Computed values

Formula & Space group & System & measured & Functional & Volume [Å³/atom] \\
\hline
Ta2NbN3 & P63/mmc & - & - & hybrid DFT (HSE06) & 11 \\
Sc2LiGa & I4/mmm, No. 139 & - & - & DFT-PBEsol & 19 \\
In3GaSbPAs2 & Cm, No. 8 & - & - & DFT (r2SCAN) & 28 \\
MgY2Cu & P4/mmm, No. 123 & - & - & DFT (r2SCAN) & 24 \\
In3Al3NP5 & P3m1, No. 156 & P = 3 GPa & - & DFT (LDA) & 20 \\
4H-zinc monosulfide & P6_3mc, No. 186 & +1.2% [11-20] uniaxial strain & unstrained ZnS (4-layer polytype, P63mc): volume = 19.81 Å³/atom (diffraction) & DFT-PBEsol & 19 \\
V6TaMo & P4/mmm & - & - & PET-OMAD-S (machine-learned potential) & 14 \\
Au3Ag & Cmmm, No. 65 & - & - & DFT (r2SCAN) & 17 \\